GW (G0W0@r2SCAN) run on F1 I2 K1 Sn1 (P2₁/m), (001) plane strained biaxially by +3% finished: calculated lowest direct band-gap energy E_dir = 3.883 eV
SCAN run on Al2 B3 N5 (I4̄m2), under an applied pressure of 5 GPa finished: calculated band gap E_g = 3.01 eV
HISS run on Ag1 Au1 Sn1 (I4mm) finished: density of states within about 0.2 eV of the Fermi energy = 0.240 states/eV per atom, average v_F = 12.26 10⁵ m/s
GGA-PBEsol run on Al3 As3 B2 P2 (R3m) finished: bulk modulus = 92 GPa
GGA-PBEsol run on Hg4 S1 Te5 Zn2 (P3m1) finished: shear modulus (VRH average) = 16.31 GPa, isotropic Young's modulus in the Voigt–Reuss–Hill (VRH) scheme = 43.75 GPa, elastic constant C11 = 70.29 GPa, elastic constant C12 = 33.44 GPa, elastic constant C13 = 30.78 GPa, elastic constant C33 = 83.28 GPa
GGA-PBEsol run on magnesium germanium nitride (R3̄m), (101̄0) plane strained biaxially by +3% finished: lowest Γ-point phonon frequency excluding acoustic modes (imaginary reported as negative) = 170.0 1/cm, lattice thermal conductivity at room temperature, averaged over x, y and z = 10.66 W/(m K), in-plane (⊥ c) lattice thermal conductivity at room temperature = 12.06 W/(m K), κ_L,c(300 K) = 7.854 W/(m K), directionally averaged lattice thermal conductivity at room temperature without isotope scattering = 10.99 W/(m K)
PET-OMAD-S+D3(BJ) (machine-learned potential) run on ordered AlAs₀.₂Sb₀.₈ (Imm2) finished: shear modulus (VRH average) = 29.31 GPa, isotropic Young's modulus in the Voigt–Reuss–Hill (VRH) scheme = 75.09 GPa, polycrystalline Poisson's ratio ν (Hill average) = 0.281, empirical Vickers hardness estimate = 4.425 GPa, longitudinal sound speed in the polycrystalline material = 4.729 km s⁻¹, polycrystalline transverse sound velocity = 2.610 km s⁻¹
GAM run on Ge4 Ni2 Pd1 (R3̄m), (0001) plane strained biaxially by +3% finished: density of states within about 0.2 eV of the Fermi energy = 0.390 states/eV per atom, ΔE vs. the undeformed cell = 16.32 meV per atom, direction-averaged in-plane stress σ_ip (positive for tension) = 5.316 GPa
HSE run on Li2InGaS3Se (P1) (remark: doubtful: it includes the strain energy of another functional's geometry) finished: ΔE_mix vs. C2 Li₂In₂S₃Se and C2 Li₂Ga₂S₃Se = 1.330 meV per atom
r²SCAN run on Ag1 Co4 Sn1 (F4̄3m) finished: magnetic moment per atom = 1.27 μB/atom
PET-OMat-S+D3(BJ) (machine-learned potential) run on ordered In₀.₅Ga₀.₅S (P3m1) finished: elastic constant C44 = 9.49 GPa, polycrystalline Poisson's ratio ν (Hill average) = 0.253
rVV10 run on Sb1 Se3 Sn1 (R3̄) finished: atomic volume = 29.4 Å³/atom
HSE run on Rb3TeF (Pm-3m) finished: calculated band gap E_g = 3.04 eV
LDA run on Cs1 I1 O4 (I4₁/amd) (remark: doubtful) finished: harmonic average of the effective mass of holes over crystal directions = 2.535 m₀
rSCAN run on cubic perovskite strontium ferrate(IV) (Pm3̄m) finished: magnetic moment per atom = 0.77 μB/atom [lab value: saturation moment per atom 0.7 μB (in a saturating field, 4 K, pulsed-field magnetization along [111])]
GGA-PBEsol run on As1 Au1 Ge1 (R3m) finished: elastic constant C33 = 293.6 GPa, elastic constant C44 = 10.65 GPa, polycrystalline Poisson's ratio ν (Hill average) = 0.310, longitudinal sound speed in the polycrystalline material = 3.515 km s⁻¹, polycrystalline transverse sound velocity = 1.843 km s⁻¹, Debye temperature derived from elastic moduli = 213.3 K
GGA-PBEsol run on Ca4 Ge3 Hf1 O12 (P1̄) finished: atomic volume = 11.0 Å³/atom
r2SCAN+D3(BJ)-ATM run on distrontium silicate (Fddd) (remark: without LO-TO splitting) finished: ω_max(Γ) = 907 1/cm
GGA-PBEsol run on Ge2 Pb3 Sn1 (Imm2) finished: atomic volume = 33.6 Å³/atom
DD-RSH-CAM run on h-boron nitride (P6₃/mmc), +0.5% uniaxial deformation along [112̄0] finished: calculated band gap E_g = 6.58 eV [lab value: unstrained BN (hexagonal, P63/mmc): band gap 6.4 eV (approximate)]
r2SCAN+D3(BJ) run on Ir1 Li1 Se2 (R3̄m), with the lattice vectors of LiIrS₂ (remark: without LO-TO splitting) finished: ω_max(Γ) = 302 1/cm
HSE run on P2 Pb1 Zn1 (I4̄2d), (001) plane strained biaxially by +1% finished: calculated lowest direct band-gap energy E_dir = 0.514 eV, ΔE vs. the undeformed cell = 1.381 meV per atom, direction-averaged in-plane stress σ_ip (positive for tension) = 0.972 GPa
r2SCAN+D3(BJ)-ATM+SOC run on LaPd2Au (P4/mmm) finished: calculated band gap E_g = 0.00 eV
r²SCAN run on Fr1 I4 Rb3 (Cmmm), with the lattice vectors of FrK₃I₄ (remark: without LO-TO splitting) finished: ω_max(Γ) = 96 1/cm